DFT results

## MnTe (manganese telluride) (P6_3/mmc), +1.2% biaxial strain parallel to (0001)
WC results
net moment: 1.0 μB/atom

## ordered Zr0.5Ti0.5O2 (P2_1)
DFT (PBEsol) results
volume: 11 Å³/atom

## ordered HgS0.5Te0.5 (P3m1), -2% [0001] uniaxial strain
DFT (PBE) results
calculated band gap: 0.0 eV

## ordered W0.5Mo0.5S0.75Se1.25 (P3m1), under 2 GPa pressure
PET-OMAD-S+D3(BJ) (machine-learned potential) results
volume: 17 Å³/atom

## alpha-MnAs (P63/mmc)
DFT (PBE) results
density of states within about 0.2 eV of the Fermi level: 0.676 states/eV per atom
mean Fermi velocity: 3.472 10⁵ m/s
spin polarisation near the Fermi level: -20.25 %
largest spin moment on one atom: 2.898 μB
lab value: ordered moment = 3.4 μB (NiAs type, for Mn)

## ZrTiN2Cl2 (Pmm2)
PBE+D3(BJ) results
remark: without LO-TO splitting
top optical phonon: 681 cm-1

## YV2CoH6 (Amm2), on the lattice of ScV2CoH6
PBEsol+U results
density of states within about 0.2 eV of the Fermi level: 0.494 states/eV per atom

## fluorite titanium dioxide
PBEsol+SOC results
calculated smallest direct gap: 1.719 eV
lab value: TiO2 (anatase, I41/amd): smallest direct gap = 3.98 eV (experiment quoted from earlier work)

## ordered W0.75Mo0.25Ge0.25Si1.75 (Cm), +2.4% biaxial strain parallel to (001)
DFT (PBEsol) results
density of states within about 0.4 eV of the Fermi level: 0.175 states/eV per atom
energy relative to the unstrained cell: 23.83 meV/atom
mean in-plane stress, positive in tension: 11.27 GPa

## MgZn2O3 (P3m1)
vdW-DF-C09 results
calculated smallest direct gap: 1.368 eV
lab value: MgZn2O3 (alloy, P63mc): band gap = 3.99 eV (film, optical transmission)

## MoSiC2 (P3m1)
r2SCAN meta-GGA results
elastic constant C33: 486.5 GPa
elastic constant C44: 65.31 GPa
Poisson's ratio (Hill average): 0.325
longitudinal speed of sound in a polycrystal: 8.095 km/s
transverse speed of sound in a polycrystal: 4.120 km/s
elastic Debye temperature: 609.4 K

## Y4AgNiO8 (Cmmm)
PBE+U results
volume: 13 Å³/atom

## Sc4Al3N7 (R-3m), -1% biaxial strain in the (0001) plane
DFT (PBEsol) results
volume: 10 Å³/atom

## Sn2MoTaS8 (Pmm2), +0.5% biaxial strain parallel to (010)
r²SCAN+D3(BJ) results
longest distance from Ta to its first shell of neighbours: 2.477 Å
strain normal to the (010) plane: -0.224 %

## thortveitite-type indium disilicate
HSE06@PBE results
calculated band gap: 4.7 eV

## PbPd2Sc2 (P4/mbm)
DFT (PBEsol) results
energy of formation: -0.8 eV/atom

## AgInS2 (silver indium sulfide) (P3m1)
DFT (PBEsol) results
density: 4.937 g/cm³
mean distance to the nearest neighbour: 2.454 Å
lattice constant a: 4.089 Å
lattice constant c: 6.662 Å
mean distance from the S site to its 4 nearest neighbours: 2.507 Å
lab value: AgInS2 (chalcopyrite, I-42d): density = 5 g/cm³ (low-temperature form)

## WO3 (tungsten trioxide) (Pm-3m), -1.5% uniaxial deformation along [110], cell otherwise fixed
DFT (PBE) results
energy relative to the unstrained cell: 4.000 meV/atom
uniaxial stress, positive in tension: -6.263 GPa

## Hf2LaNaO6 (Amm2), relaxed from the Cm phase
DFT (PBEsol) results
remark: doubtful: it includes the strain energy of another functional's geometry
energy relative to the Amm2 structure: 0.03 meV/atom

## ZnHgMgTe3 (Cm)
DFT (PBEsol) results
hole mass (harmonic mean over directions): 0.172 m_e

## MoP (molybdenum phosphide) (P-6m2), -1.2% biaxial strain parallel to (0001)
DFT (PBEsol) results
lattice constant a: 3.171 Å
lattice constant c: 3.197 Å
density: 7.572 g/cm³
mean distance to the nearest neighbour: 2.430 Å
shortest distance from P to its first shell of neighbours: 2.430 Å
longest distance from P to its first shell of neighbours: 2.430 Å
lab value: unstrained MoP (P-6m2): density = 7.5 g/cm³; unstrained MoP (hexagonal, P-6m2): a = 3.222, c = 3.191 Å

## Sc3InN4 (P21/m), -1.5% uniaxial strain along [100]
SevenNet-l3i5+D3(BJ) (machine-learned potential) results
volume: 12 Å³/atom

## CsCuBr3 (cesium copper tribromide) (C222_1), -1% biaxial strain parallel to (010)
DFT (PBEsol) results
energy relative to the unstrained cell: 0.625 meV/atom
mean in-plane stress, positive in tension: -0.311 GPa

## ordered W0.5Mo0.5N (Imm2), -0.5% [100] uniaxial strain
SevenNet-l3i5 (machine-learned potential) results
volume: 10 Å³/atom

## TaSiGe2 (R3m)
DFT (PBEsol) results
density: 6.519 g/cm³
mean distance to the nearest neighbour: 2.430 Å
lattice constant a: 3.830 Å
lattice constant c: 21.31 Å
mean distance from the Ta site to its 4 nearest neighbours: 2.538 Å

## Hg2Sb2Te5 (P-3m1), +1% biaxial strain parallel to (0001)
PBE+D3(BJ) results
remark: doubtful
density of states within about 0.2 eV of the Fermi level: 0.241 states/eV per atom
energy relative to the unstrained cell: 0.909 meV/atom

## zinc-blende AlP (F-43m), +0.8% biaxial strain in the (111) plane
DFT (PBE) results
lattice constant a: 5.528 Å
density: 2.280 g/cm³
mean distance to the nearest neighbour: 2.385 Å
shortest distance from Al to its first shell of neighbours: 2.385 Å
longest distance from Al to its first shell of neighbours: 2.396 Å
strain normal to the (111) plane: -0.405 %
lab value: unstrained AlP (F-43m): density = 2.424 g/cm³; unstrained AlP (sphalerite, F-43m): a = 5.451 Å (298 K)

## Zr2HfSr3O9 (Cmmm)
HSE06@PBE results
calculated band gap: 5.3 eV

## MoWNbC3 (P-6m2), ordered, space group P-6m2, 14% unlike pairs
DFT (PBEsol) results
density of states within about 0.4 eV of the Fermi level: 0.383 states/eV per atom
energy relative to the P3m1 order: 2.835 meV/atom

## Ta5HfC3Si3 (Cm)
DFT (PBEsol) results
energy of formation: -0.5 eV/atom

## LuNi2 Laves phase (Fd-3m), -0.8% uniaxial strain along [001]
DFT (PBE) results
volume: 15 Å³/atom
lab value: unstrained LuNi2 (Fd-3m): volume = 14.69 Å³/atom (diffraction)

## AlSn2 (I4/mmm)
DFT (PBE) results
volume: 24 Å³/atom